Computed values

With PBEsol, we obtain for CeB6 [Pm-3m] a calculated bandgap energy of 0.0 eV.
Calculations on β-GaS [P6_3/mmc] with revPBE+D3(BJ) yield a hole conductivity effective mass (directional harmonic mean) of 0.415 m_0.
With HSE03, we obtain for ScAlCTe [R3m] a calculated bandgap energy of 1.2 eV.
Calculations on Rb2SnF6 [P-3m1] with PBE yield a calculated smallest direct gap of 5.204 eV.
With r2SCAN, we obtain for Si6Sn5Ge [P31m] a ρ_calc of 4.427 g/cm3, an average nearest-neighbor distance of 2.470 Å, a unit cell dimension a of 7.237 Å, a unit cell dimension c of 6.904 Å, an average nearest-neighbor distance around Ge (CN = 4) of 2.490 Å and an average nearest-neighbor distance around Sn (CN = 4) of 2.647 Å.
With WC, we obtain for a (101)-oriented surface of PtS [P4_2/mmc] (12.1 Å slab) (remark: doubtful: it includes the strain energy of another functional's geometry) a surface energy of 0.9 J/m².
Calculations on a (010)-oriented surface of In3PSb2 [Imm2] (6.7 Å slab) with HSEsol yield a VBM depth below vacuum of 5.2 eV.
Calculations on Pb substituting for Tl in AuTl2 [I4/mcm] (6.25% Pb) with PBE yield a D(E) averaged from about 0.4 eV below to about 0.4 eV above EF of 0.447 states/eV per atom.
Calculations on a (0001)-oriented surface of A7 Sb (7.4 Å slab) with LDA (remark: doubtful) yield a D(E) averaged from about 0.2 eV below to about 0.2 eV above EF of 0.100 states/eV per atom.
Calculations on As replacing Se (As_Se) in MoReS3Se [P3m1] (1 out of 4) with PBE+D3(BJ) (remark: doubtful: the cells may differ in a second way, such as a distortion that only some of them made, so their differences needn't come from the stated change) yield a unit cell dimension a of 3.142 Å, a unit cell dimension c of 12.30 Å, an average nearest-neighbor distance at the 3-coordinate dopant site of 2.591 Å and a relative variation of the volume per atom of -0.046 %.
Calculations on the (010) surface of CuAl7 [Cmmm] (11.5 Å film) with PBE yield a surface energy of 1.0 J/m².
With PBE+D3(BJ), we obtain for LaCuAl3 [I4mm] (remark: doubtful: it includes the strain energy of another functional's geometry) an E_f of -0.5 eV per atom.
Calculations on Bi substituting for Si (site 4 of 4) in SnSi4Ge5 [Cm] (1 in 12) with r2SCAN yield a substitutional energy of 1.4 eV.
Calculations on InGaS3 [R3c] with PBEsol+D3(BJ) yield a calculated smallest direct gap of 0.404 eV. In experiments on InGaS3 (P61), the band gap is 2.73 eV (imaging spectroscopic ellipsometry).
Calculations on Al4AsPSb2 [P-42m] with PBEsol yield a ρ_calc of 3.757 g/cm3, an average nearest-neighbor distance of 2.486 Å, an average nearest-neighbor distance around As (CN = 4) of 2.497 Å and an average nearest-neighbor distance around P (CN = 4) of 2.428 Å.
Calculations on a (110)-oriented surface of NbP [I4_1md] (4.7 Å slab) with rSCAN yield a vacuum work function of 4.7 eV.